Computed values

PBE predicts that orthorhombic ordered Hf0.5Zr0.5Si in Pmc2_1, orthorhombic has a density of states N(E) averaged over approximately EF ± 0.2 eV of 0.251 states/eV per atom.
PBE predicts that tetragonal SnHgSTe in P4/mmm, tetragonal has a density of states N(E) averaged over approximately EF ± 0.2 eV of 0.386 states/eV per atom and a Fermi-surface average of vF of 6.533 10⁵ m/s.
LDA (VWN) predicts that orthorhombic manganese iron germanide Mn5FeGe2 in Amm2, orthorhombic has a density of states N(E) averaged over approximately EF ± 0.2 eV of 1.306 states/eV per atom, an electron spin polarization in an energy window around EF of 2.09 % and a highest spin magnetic moment among all atomic sites of 2.593 μB.
SCAN predicts that hexagonal lanthanum chromium germanide LaCrGe3 in P6_3/mmc, hexagonal has a density of states N(E) averaged over approximately EF ± 0.2 eV of 0.403 states/eV per atom, an electron spin polarization in an energy window around EF of 19.70 % and a highest spin magnetic moment among all atomic sites of 2.236 μB. Measurements on it find an ordered moment of 1.22 μB (hexagonal BaNiO3-type, for Cr, neutron diffraction).
LAK gives hexagonal La2In intermetallic in P6_3/mmc, hexagonal a density of states N(E) averaged over approximately EF ± 0.2 eV of 1.325 states/eV per atom.
r2SCAN gives cubic Ti4C3N in Pm-3m, cubic ((001) in-plane biaxial strain of +1.6%) a density of states N(E) averaged over approximately EF ± 0.2 eV of 0.208 states/eV per atom.
LDA predicts that monoclinic barium palladium arsenide BaPd2As2 in C2/m, monoclinic (at the lattice parameters of BaNi2As2) has a density of states N(E) averaged over approximately EF ± 0.2 eV of 0.626 states/eV per atom.
PBEsol gives tetragonal IrCoAl2 intermetallic in P4/mmm, tetragonal ([001] axis strained uniaxially by +2.4%) a density of states N(E) averaged over approximately EF ± 0.2 eV of 0.371 states/eV per atom, a Fermi-surface average of vF of 3.529 10⁵ m/s, an electron spin polarization in an energy window around EF of 22.85 %, a highest spin magnetic moment among all atomic sites of 0.204 μB, a strain energy Es of 5.828 meV/atom and a σ (uniaxial, tension positive) of 5.702 GPa.